DFT results

DFT-PBEsol gives the (11-20) surface of ThAg2 [P6/mmm] (12.0 Å film) a theoretical band gap of 0.0 eV.

DFT-r2SCAN predicts that Ca2 S3 Se1 Zn2(11-20) surface [P3m1, No. 156] (6.3 Å film) has an electron affinity χ of 2.6 eV.

PBE+D3(BJ) predicts that neutral interstitial hydrogen (H_i) in Bi1 In1 O3 [R32, No. 155] (30-atom cell, from the pure elements) (remark: doubtful: it includes the strain energy of another functional's geometry) has an E_form of 1.4 eV.

HSE06@PBE predicts that Al1 Ga2 In3 N6 [P3m1, No. 156] has a theoretical largest energy gap near the Fermi level of 1.352 eV and a theoretical HOMO-LUMO energy gap ΔE_HL of 1.352 eV.

DFT-r2SCAN gives Co1 Cu5(001) surface [P2/m, No. 10] (6.2 Å film) a magnetic moment of 0.3 μ_B/atom.

DFT-PBEsol gives vacancy-ordered double perovskite Cs2SnCl6 [Fm-3m] an enthalpy of formation of -1.6 eV atom⁻¹.

PET-MAD-S 1.6 (machine-learned potential) predicts that the neutral silicon vacancy (V_Si) (9-fold site) in Pt2 Si1 [P31m, No. 157] (27-atom cell, Pt-rich) has an E_form of 0.3 eV.

DFT-r2SCAN predicts that Al5 As3 P1 Sb1(010) surface [Imm2, No. 44] (8.2 Å film) has an E_vac − E_VBM of 5.2 eV.

DFT (LDA) gives dolomite CaMgC2O6 [R-3, No. 148] a mean atomic volume of 10 Å3/atom. When it is measured, the volume is 10.69 Å³/atom (diffraction).

PBE0 predicts that Mg3 O12 Si4 Zn1 [C2, No. 5] has a theoretical band gap of 6.8 eV.

DFT (LDA) predicts that Co2 Ge2 Ni1 [P3m1, No. 156] (remark: without LO-TO splitting) has a highest-frequency Γ mode without LO–TO splitting of 362 cm-1.

PBE+D3(BJ) predicts that Se substituting for S (site 2 of 4) in HfSnS4 [P3m1] (1 in 16) has an a of 3.644 Å, a lattice parameter c of 11.72 Å, an average distance from the dopant site to its 3 nearest neighbors of 2.680 Å and a change in average atomic volume of 1.011 %.

DFT-PBEsol predicts that Cd1 Mg2 O4 Zn1(110) surface [P4mm, No. 99] (4.4 Å film) has a surface formation energy of 0.7 J m-2.

DFT-PBEsol predicts that nitrogen incorporated on the carbon sublattice (N_C) in zinc-blende SnC (1 in 16) (remark: doubtful) has a total magnetic moment per cell of 0.128 μB and a largest local magnetic moment (spin contribution) of 0.010 μB.

DFT-PBE predicts that B substituting for C (4-fold site) in TaSi3C2Ge2 [Pm] (12.5% B) has an average DOS within approximately ±0.4 eV of the Fermi level of 0.294 states/eV per atom.

DFT (LDA) gives a sheet of Ga1 Se1 Te1 Tl1 [P63mc, No. 186] (1 layer) an E_vac − E_F of 4.9 eV.